Cu<sub>2</sub>InO<sub>4</sub>Sc in #10 / SevenNet-0 (machine-learned potential) / shear modulus (Hill average) 31.94 GPa / Young's modulus (Hill average) 88.56 GPa / Poisson's ratio (Hill average) 0.386 / longitudinal speed of sound in a polycrystal 5.691 km/s / transverse speed of sound in a polycrystal 2.450 km/s / elastic Debye temperature 344.5 K
thortveitite-type indium digermanate / revPBE+D3(BJ) / volume 13.3 Å³/atom; vs experiment: volume = 12.73 Å³/atom (300 K, diffraction)
AlInN<sub>4</sub>ScY in #8, +2.4% uniaxial deformation along [001], cell otherwise fixed / PBE / mean electron effective mass 0.43 m_e
SnSi3O8 in Immm, +1.5% biaxial strain in the (010) plane / PBE / energy relative to the unstrained cell 7.344 meV/atom / mean in-plane stress, positive in tension 8.349 GPa
N<sub>3</sub>Sc<sub>2</sub>Y in #12, (100) in-plane biaxial strain of +0.5% / PBE / energy relative to the unstrained cell 0.678 meV/atom / mean in-plane stress, positive in tension 2.046 GPa
ZrPtS4 in C2/m, -0.75% biaxial strain in the (100) plane / PBE+D3(BJ) / energy relative to the unstrained cell 1.057 meV/atom / mean in-plane stress, positive in tension -1.064 GPa
zinc-blende AlAs in F-43m, +3% uniaxial strain along [001] / GW (G0W0 from PBE) / computed band gap 1.93 eV; vs experiment: unstrained AlAs (F-43m): band gap = 2.16 eV (approximate)
layered hexagonal AlN in P63/mmc / r2SCAN / energy relative to the wurtzite structure 111.1 meV/atom
ordered Mg<sub>0.75</sub>Zn<sub>0.25</sub>O in #221, (001) in-plane biaxial strain of -1% / rigid-ion Morse (force field) / energy relative to the unstrained cell 2.015 meV/atom / mean in-plane stress, positive in tension -3.530 GPa
ordered SrHf<sub>0.5</sub>Ti<sub>0.5</sub>O<sub>3</sub> in #123, under uniaxial strain of +1.5% in the [100] direction / PBEsol / lattice constant c 4.009 Å / density 6.416 g/cm³ / mean distance to the nearest neighbour 2.138 Å / shortest distance from Hf to its first shell of neighbours 2.005 Å / longest distance from Hf to its first shell of neighbours 2.056 Å / mean transverse strain -0.375 %
BiBrCd<sub>2</sub> in #166, pressurized to 2 GPa / LDA / volume 26.2 Å³/atom
ordered W<sub>0.5</sub>Mo<sub>0.5</sub>STe in #187, (0001) in-plane biaxial strain of +1.6% / LDA (remark: without LO-TO splitting) / highest zone-center phonon frequency 424 cm-1